Calculated properties

At the r2SCAN meta-GGA level, IrNi3Si4 (Cc) shows a DOS within ~0.4 eV of EF of 0.261 states/eV per atom.
At the SCAN level, C2 Ge1 Si2 Sn1 (Cm) shows a DOS within ~0.2 eV of EF of 0.087 states/eV per atom.
At the DFT (PBE) level, Si4 Ti1 Zr1 (F222) ([001] axis strained uniaxially by +3%) shows a DOS within ~0.2 eV of EF of 0.370 states/eV per atom.
At the DFT (PBE) level, Co3Ni2Si10 (C2/m) (+6.75% shear strain between [100] and [010]) shows a DOS within ~0.4 eV of EF of 0.204 states/eV per atom.
According to r2SCAN meta-GGA, O5 Ta1 V1 (Pnma) ((001)-plane biaxial strain: -2.4%) has a unit cell dimension a of 11.63 Å, a b of 5.426 Å, a c of 7.186 Å, a D_calc of 4.568 g/cc, a mean nearest-neighbor separation of 1.754 Å and a minimum first-shell distance around V of 1.689 Å. Experimentally, O5 Ta1 V1 (Pnma) has a = 11.86, b = 5.516, c = 6.928 Å (diffraction, on the paper's own axes).
At the DFT (PBE) level, hexagonal MnTe ((0001)-plane biaxial strain: -1%) shows an out-of-plane strain ε⊥ for the (0001) orientation of 0.848 %.
At the DFT (PBEsol) level, Al1 N2 Y1 (C2/m) shows an atomic volume of 12.1 Å³/atom.
At the r²SCAN+SOC level, a sheet of Zr2S2SeTe (+1.5% biaxial strain in its plane) shows a calculated E_gap of 0.36 eV.
At the vdW-DF-cx level, Li8 O6 Pb1 (R-3) (pressurized to 2.5 GPa) shows a directional harmonic mean hole mass ⟨1/mh*⟩⁻¹ of 1.596 m_0.
At the PET-OMAD-S (machine-learned potential) level, Al1 As2 In2 Sb1 (P3m1) shows a heat of formation of -0.16 eV per atom.
At the DFT (PBE) level, a sheet of Ti4SeS7 (+0.75% uniaxial strain along a shortest lattice vector) (remark: doubtful: the cells may differ in a second way, such as a distortion that only some of them made, so their differences needn't come from the stated change) shows a calculated E_gap of 0.00 eV.
According to MACE-MPA-0 (machine-learned potential), Cu1 O4 W1 (P-1) ([010] axis strained uniaxially by +0.5%) has an atomic volume of 11.9 Å³/atom. In the lab, unstrained Cu1 O4 W1 (P-1) shows a volume of 11.10 Å³/atom (diffraction).